When Ta5GeB2 (space group I4/mcm) is calculated with r²SCAN, the lattice constant a is 6.247 Å and the lattice constant c is 11.612 Å. When it is measured, a = 6.239, c = 11.578 Å.

When polar orthorhombic (Pca21) ZrO2 with Gd on 6.25% of the cation sites and compensating vacancies on 1.56% of the O sites ((001) film at +2% biaxial strain, one quasi-random Zr30Gd2O63 cell) is calculated with r2SCAN+rVV10 (remark: not checked against measurements), the lattice constant a is 5.382 Å, the lattice constant b is 5.190 Å and the lattice constant c is 5.063 Å.